First-principles data

rhombohedral Sn3Si7 [#160], ε_biax = -0.8% in the (0001) plane by r²SCAN -> lattice constant a 4.056 Å, lattice constant c 50.45 Å, density 3.830 g/cm³, mean distance to the nearest neighbour 2.441 Å, shortest distance from Sn to its first shell of neighbours 2.532 Å, longest distance from Sn to its first shell of neighbours 2.608 Å
trigonal YScGaN3 [#156], in the YScInN3 lattice by HSE03 -> theoretical smallest direct gap 2.778 eV
1T-SnSSe, uniaxial strain ε = +3.6% along [11-20] by PBE+D3(BJ) -> mean electron effective mass 0.32 m_e
hexagonal AlB5N6 [#187] by HSE06@PBE -> theoretical band gap 5.11 eV
trigonal BaBVO5 [#154] by PBE+U -> net magnetic moment 0.00 μB/atom
monoclinic In8P3As5 [#6], Pm site ordering, fraction of unlike pairs = 33% by GGA-PBEsol -> formation energy -0.20 eV/atom
orthorhombic CuGaO2 (copper(I) gallium oxide) [#36], at 2.5 GPa by PET-OMat-S (machine-learned potential) -> volume 11.7 Å³/atom; vs experiment: CuGaO2 (R-3m) at ambient pressure: volume 11.32 Å³/atom (diffraction)
tetragonal ScTaPtZn [#99] by GGA-PBE -> theoretical band gap 0.00 eV